DFT results

Crystal, Symmetry, System, Functional, Remark, Result, measured
GaBNSb, P3m1, "(11-20) surface plane, 5.2 Å thick film", PBE, -, theoretical energy band gap 0.0 eV, -
MoRu, P-6m2, -, optB88-vdW, -, DOS within ~0.2 eV of EF 0.898 states/eV per atom; average electron speed at the Fermi level 5.223 10⁵ m/s, -
SnGe2Si5, R3m, "neutral native silicon interstitial (Si_i), 32-atom supercell, referenced to the pure elements", MACE-MPA-0 (machine-learned potential), -, E_f 2.5 eV, -
In3AlP3As, Cm, -, LDA, -, theoretical energy band gap 0.7 eV, -
stishovite (SiO2), P42/mnm, "(110) surface, 8.8 Å film", PBE+D3(BJ), -, theoretical Eg^dir 3.516 eV, "bulk SiO2 (P42/mnm): optical gap 8.75 eV (single crystal, 290 K, optical absorption threshold)"
CoWP, Pnma, -, WC, -, DOS within ~0.4 eV of EF 0.635 states/eV per atom, -
FeTi2P2Cl2, Cm, "(010) surface plane, 8.2 Å thick film", PBEsol, doubtful, mean distance to the closest neighbouring atom 2.256 Å; distance between the top and bottom atomic planes of the slab 7.825 Å; shortest interatomic distance d_min 2.094 Å, -
TiNiGe2, -, "(110) film, about 10 Å thick (on the ordered crystal's own axes), with Ir for the outermost Ni", r2SCAN+SOC, -, work function φ 4.6 eV, -
rock salt ZrN, Fm-3m, -, PBE, -, DOS within ~0.2 eV of EF 0.337 states/eV per atom; average electron speed at the Fermi level 10.11 10⁵ m/s, -
zinc-blende AlP, F-43m, "neutral H interstitial, 54-atom cell, P-rich", LDA, doubtful: it includes the strain energy of another functional's geometry, E_f 1.5 eV, -
In8SeS5, P2/m, -, LDA, -, average distance from Se to its 3 nearest neighbors 2.698 Å; average distance from S to its 3 nearest neighbors 2.584 Å, -
B1 SiC, -, "aluminum substituting for silicon (Al_Si), with 6.25% aluminum", LDA, doubtful, DOS within ~0.4 eV of EF 0.161 states/eV per atom, -